tetragonal MgMn<sub>5</sub>O<sub>8</sub> [I-4m2, No. 119], Mo<sub>Mn</sub> center (site 1 of 2), 1/10 substitution / GGA-PBEsol (remark: not the ground state; doubtful: the moment doesn't fit the electron count, so bands are partly filled on this k-mesh) / calculated gap between filled and empty levels 0.000 eV
hexagonal Ti<sub>4</sub>C<sub>2</sub>GeSn [P-6m2, No. 187] / GGA-PBEsol (remark: without LO-TO splitting) / highest zone-center phonon 636 cm⁻¹
cubic La<sub>4</sub>Sn<sub>3</sub> [I-43d, No. 220] / HISS / density of states within about 0.4 eV of the Fermi level 0.377 states/eV per atom
(110)-oriented tetragonal IrNi<sub>3</sub> surface [P4/mmm, No. 123], slab thickness = 11.0 Å / GGA-PBEsol / surface energy 2.75 J/m²
rutile molybdenum(IV) oxide / GGA-PBEsol / volume 10.8 Å³ per atom; vs expt.: volume 11.02 Å³/atom (diffraction)
monoclinic ZnAlAsS [Cm, No. 8] / PET-OMat-S (machine-learned potential) / shear modulus (Hill average) 35.89 GPa / Young's modulus (Hill average) 90.82 GPa / Poisson's ratio (Hill average) 0.265 / longitudinal speed of sound in a polycrystal 5.458 km/s / transverse speed of sound in a polycrystal 3.086 km/s / elastic Debye temperature 364.9 K
(100)-oriented tetragonal MnRh<sub>2</sub>Sb surface [I4/mmm, No. 139], slab thickness = 4.1 Å / GGA-PBEsol / magnetic moment 1.18 μB per atom
Fe4Ir, (110) film, about 9 Å thick ({310} on the underlying cubic axes), with Ru for the outermost Fe / GGA-PBEsol / magnetic moment 1.71 μB per atom
Pd2CuAs [Fm-3m], Li substituting for Cu, 1 in 8 / r²SCAN / density of states within about 0.4 eV of the Fermi level 0.399 states/eV per atom
orthorhombic CdZnGeO<sub>4</sub> [Cmcm, No. 63], V<sub>Zn</sub><sup>0</sup> center, 28-atom simulation cell / GGA-PBEsol (remark: doubtful: the moment doesn't fit the electron count, so bands are partly filled on this k-mesh) / calculated widest gap near the Fermi level 1.399 eV / calculated gap between filled and empty levels 0.000 eV
monoclinic In<sub>3</sub>AlSb<sub>4</sub> [Cm, No. 8], Sn<sub>Sb</sub> center (site 7 of 8), 1/16 substitution / r²SCAN+SOC (remark: doubtful: it includes the strain energy of another functional's geometry) / substitution energy 0.89 eV
Ba2AgSi [R3m] / r²SCAN / density of states within about 0.2 eV of the Fermi level 0.550 states/eV per atom / mean Fermi velocity 3.147 10⁵ m/s
Ba2In2Bi2P [C2/m], Si substituting for Bi, 1 in 8 / BEEF-vdW (remark: doubtful: it includes the strain energy of another functional's geometry) / substitution energy 1.09 eV
MgCu2SiS4 [Pmn21], As substituting for Si, 1 in 4 / r²SCAN / net spin moment of the cell 0.999 μB / largest spin moment on one atom 0.127 μB
orthorhombic BaAg<sub>2</sub>VSe<sub>4</sub> [I222, No. 23] / mBEEF / magnetic moment 0.14 μB per atom
orthorhombic NiCu<sub>3</sub>O<sub>6</sub> [Cmmm, No. 65], Mn<sub>Cu</sub> center (site 1 of 2), 1/9 substitution / r²SCAN / lattice constant a 7.250 Å / lattice constant b 9.536 Å / lattice constant c 2.861 Å / mean distance from the doped site to its 4 nearest neighbours 1.848 Å / change in volume per atom 1.492 %